Computed values

Calculations on C2 Ge1 Sn1 Ti2 (I-4m2, tetragonal) with HSE (remark: doubtful) yield a calculated smallest direct gap of 0.355 eV. With r2SCAN+D3(BJ)-ATM, we obtain for C2N2O6Se2 (C2/c) (on the lattice of C2N2O6S2) a calculated smallest direct gap of 3.626 eV. With HSE, we obtain for Mg4Zn2S3Te3 (P3m1) (on the lattice of Cd4Zn2S3Te3) a calculated smallest direct gap of 2.113 eV. With PBEsol+D3(BJ), we obtain for ZnInGaSe3Te (P1) (-2.4% uniaxial strain along [100]) a calculated smallest direct gap of 1.085 eV. In the lab, unstrained Pb9 S21 Sb8 (C2/c) shows a band gap of 1.5 eV (powder, diffuse reflectance absorption edge). With DD-RSH-CAM, we obtain for Pb9 S21 Sb8 (C2/c, monoclinic) ([100]–[010] shear strain: +2.25%) a calculated smallest direct gap of 2.267 eV. With DD-RSH-CAM, we obtain for SbF3 (Ama2) a calculated smallest direct gap of 7.564 eV. With HSE, we obtain for Be1 Mg1 S6 Zn4 (Cm, monoclinic) a calculated smallest direct gap of 3.865 eV and a hole mass (harmonic mean over directions) of 0.569 m_e. Calculations on Hf4SnS9Se (P3m1) with vdW-DF yield a calculated smallest direct gap of 1.409 eV.